r2SCAN+U predicts that CrWO<sub>3</sub> in P2<sub>1</sub>/c has a volume of 11.2 Å³ per atom.
r2SCAN+U gives GeVF<sub>4</sub> in Pmn2<sub>1</sub> a volume of 13.8 Å³ per atom.
r2SCAN+U predicts that Rb<sub>3</sub>FeO<sub>3</sub> in C2/m has a volume of 20.2 Å³ per atom.
r²SCAN predicts that NiMnSe<sub>2</sub> in P-3m1 has a volume of 17.8 Å³ per atom.
r²SCAN predicts that Ba<sub>2</sub>YO<sub>3</sub>Cl in P4/nmm has a volume of 20.5 Å³ per atom.
r2SCAN+U predicts that CrSnF4 in C2/c has a volume of 14.5 Å³ per atom.
r2SCAN+rVV10 gives Ba<sub>2</sub>GaSbS<sub>5</sub> in Pnma a volume of 26.8 Å³ per atom.
r²SCAN gives Ruddlesden-Popper Sr<sub>3</sub>Mo<sub>2</sub>O<sub>7</sub> in I4/mmm a volume of 13.6 Å³ per atom.
r2SCAN+rVV10 gives RbTlH<sub>2</sub>Cl<sub>4</sub> in I422 a volume of 24.4 Å³ per atom.
r2SCAN+rVV10 predicts that InAsSe<sub>3</sub> in Cmc2<sub>1</sub> has a volume of 24.7 Å³ per atom.
r²SCAN gives SrSi(PO<sub>4</sub>)<sub>2</sub> in C2/m a volume of 11.7 Å³ per atom.
r²SCAN predicts that La<sub>3</sub>WO<sub>6</sub>(BO<sub>3</sub>) in P6<sub>3</sub> has a volume of 13.6 Å³ per atom. In the lab, it shows a volume of 13.25 Å³/atom (diffraction).
r2SCAN+rVV10 gives Cs<sub>2</sub>CoSe<sub>2</sub> in Ibam a volume of 34.2 Å³ per atom.
r²SCAN predicts that La<sub>2</sub>SiO<sub>4</sub>(CN<sub>2</sub>) in P2<sub>1</sub>/c has a volume of 13.4 Å³ per atom.
r²SCAN predicts that Sr<sub>2</sub>LaIrO<sub>6</sub> in R-3 has a volume of 14.8 Å³ per atom.
r²SCAN predicts that Pr<sub>2</sub>BiO<sub>2</sub> in I4/mmm has a volume of 23.1 Å³ per atom.
r²SCAN predicts that wurtz-stannite Li<sub>2</sub>CdSiS<sub>4</sub> has a volume of 20.7 Å³ per atom.
r²SCAN predicts that MgGa5O8 in F-43m has a volume of 10.6 Å³ per atom.
r2SCAN+rVV10 predicts that 2H-PbI<sub>2</sub> has a volume of 42.3 Å³ per atom. Experiment gives it a volume of 41.79 Å³/atom (diffraction).
r2SCAN+U gives Zn<sub>2</sub>FeCr<sub>3</sub>O<sub>8</sub> in R-3m a volume of 10.4 Å³ per atom.
r²SCAN predicts that BaPrMn<sub>2</sub>O<sub>5</sub> in P4/mmm has a volume of 13.5 Å³ per atom.
r²SCAN predicts that Ag<sub>3</sub>CrO<sub>4</sub>F in P-43m has a volume of 14.2 Å³ per atom.
r²SCAN gives inverse spinel MgGa<sub>2</sub>O<sub>4</sub> in Imma a volume of 10.1 Å³ per atom.
r2SCAN+U+rVV10 gives MnRe2O8 in C2/m a volume of 14.5 Å³ per atom.